DFT results

Within DFT (PBEsol), CrZr₂NbN₄ (space group C2/m) is found to have a volume of 11 Å3/atom.
Within DFT (PBEsol), rhombohedral Al₄C₃ is found to have a volume of 11 Å3/atom. Measurements on Al4C3 (R-3m) find a volume of 11.42 Å³/atom (diffraction).